Simulation summary

| Crystal | Space group | Case | measured | Functional | Remark | Result |
|---|---|---|---|---|---|---|
| InB2N2P | Cm, no. 8 | - | - | rVV10 | - | hole mass (harmonic mean over directions) 1.093 m_e |
| Al2CS | R3m | - | - | PBE | - | static permittivity 11.2 |
| Ni4Si3Ge | Pm, no. 6 | - | - | PET-OMat-S (machine-learned potential) | - | shear modulus (Hill average) 59.14 GPa; Young's modulus (Hill average) 157.5 GPa |
| Bi2Mg2Sr | P-3m1, no. 164 | - | - | PBE | - | hole mass (harmonic mean over directions) 0.083 m_e |
| alpha-Cs3Sb2Cl9 | P321 | - | optical gap 2.96 eV (powder, diffuse reflectance) | LAK | - | computed band gap 2.62 eV |
| cubic SrF2 | Fm-3m | - | static permittivity 6.5 (300 K, 500 Hz to 100 GHz) | PBEsol | - | static permittivity 7.1 |
| Ta2NbCN2 | Pm | - | - | r2SCAN | - | density of states within about 0.4 eV of the Fermi level 0.219 states/eV per atom |
| beta-MoSi2 | P6222, no. 180 | - | MoSi2 (I4/mmm): volume 13.42 Å³/atom (diffraction) | PBEsol | - | volume 13.2 Å³ per atom |
| Zn2HfSnO6 | R3 | +2% biaxial strain in the (0001) plane | - | HSE06@PBE | - | computed band gap 4.34 eV |
| W2SnS5Se | - | free-standing 2D crystal | - | PBE | doubtful | work function 5.33 eV |
| AgHf2 | I4/mmm, no. 139 | - | - | optB88-vdW | - | energy of formation -0.13 eV per atom |
| GeSi4C5 | R3m, no. 160 | under 10 GPa pressure | - | LDA | - | density of states within about 0.2 eV of the Fermi level 0.152 states/eV per atom |
| Ni2BaAs2 | C2/m, no. 12 | under biaxial strain of +2.4% in the (001) plane | - | PBEsol | - | volume 20.0 Å³ per atom |
| HgPbSeTe | P3m1, no. 156 | - | - | PET-OMat-S (machine-learned potential) | - | lowest optical phonon at the zone centre (negative if imaginary) 18.24 cm⁻¹ |
| Ta2YLaO8 | P2, no. 3 | uniaxial [001] strain of +0.8% | - | SevenNet-l3i5+D3(BJ) (machine-learned potential) | - | energy relative to the unstrained cell 0.467 meV/atom; uniaxial stress, positive in tension 1.457 GPa |
| KO4I | I41/a | on the lattice of KO4Br | - | PBEsol | doubtful | hole mass (harmonic mean over directions) 7.153 m_e |